Calculated properties

* tetragonal NaAlSi (P4/nmm, no. 129): r2SCAN cell volume per atom 20.7 Å³/atom; vs expt.: volume = 21.03 Å³/atom (diffraction)
* rhombohedral CsScPBr (R3m, no. 160): PBE cell volume per atom 30.3 Å³/atom
* InGaAs2 (P3m1): revPBE+D3(BJ) cell volume per atom 25.4 Å³/atom
* trigonal HfMoCN (P3m1, no. 156), -1.2% biaxial strain in the (0001) plane: PBEsol cell volume per atom 11.0 Å³/atom
* Pb8SeTe7 (C2/m), -0.8% uniaxial strain along [010]: LDA cell volume per atom 31.3 Å³/atom
* monoclinic InGaAl2O6 (Cm, no. 8): MACE-MPA-0 (machine-learned potential) cell volume per atom 11.6 Å³/atom
* α-aluminum hydride, -2.4% biaxial strain in the (0001) plane: PBE (remark: doubtful) cell volume per atom 8.3 Å³/atom; vs expt.: unstrained AlH3 (Pnnm): volume = 9.52 Å³/atom (293 K, diffraction)
* ilmenite magnesium titanate: rigid-ion Morse (force field) cell volume per atom 10.6 Å³/atom; vs expt.: volume = 10.25 Å³/atom (diffraction)
* trigonal Pb2SbBr (P3m1, no. 156), +1.5% biaxial strain in the (0001) plane: PET-OMat-S (machine-learned potential) cell volume per atom 40.2 Å³/atom
* hexagonal dihafnium sulfide (Hf2S) (P63/mmc, no. 194): PET-MAD-S 1.6 (machine-learned potential) cell volume per atom 19.4 Å³/atom
* B2 IrAl (Pm-3m): PBE cell volume per atom 13.7 Å³/atom
* orthorhombic LiZrNbAg (Pmm2, no. 25): PBE cell volume per atom 18.3 Å³/atom
* orthorhombic Sm6Co2Ga (Immm, no. 71): PBE cell volume per atom 25.8 Å³/atom
* CrCoAs (P4/nmm), +4.5% biaxial strain in the (001) plane: PET-OMat-S (machine-learned potential) cell volume per atom 14.0 Å³/atom
* tetragonal Sr2TiNbO6 (P4/mmm, no. 123), +0.75% biaxial strain in the (001) plane: PBE cell volume per atom 13.0 Å³/atom
* tetragonal Sr2TaSnO6 (P4/mmm, no. 123), at 1.5 GPa: PBE cell volume per atom 14.1 Å³/atom
* orthorhombic FeCo2B (Pnma, no. 62): MACE-MPA-0 (machine-learned potential) cell volume per atom 9.6 Å³/atom
* CeCoO3 (R-3c): PBEsol cell volume per atom 10.6 Å³/atom
* tetragonal barium iron tantalate (Ba2FeTaO6) (P4/mmm, no. 123): LDA cell volume per atom 12.7 Å³/atom
* InAlO3 (R-3c): PBEsol cell volume per atom 9.9 Å³/atom
* tetragonal MgGaAlSe4 (I-4, no. 82), at 4 GPa: r2SCAN+D4 cell volume per atom 23.2 Å³/atom
* tetragonal Hg5S4Se (I-4m2, no. 119): PET-OMat-S (machine-learned potential) cell volume per atom 27.7 Å³/atom
* NiAs-type molybdenum mononitride (P63/mmc, no. 194): PET-OMat-S (machine-learned potential) cell volume per atom 10.0 Å³/atom; vs expt.: MoN (P63mc): volume = 10.01 Å³/atom (diffraction)
* monoclinic HfGeSi4N8 (Pm, no. 6): PBEsol cell volume per atom 11.7 Å³/atom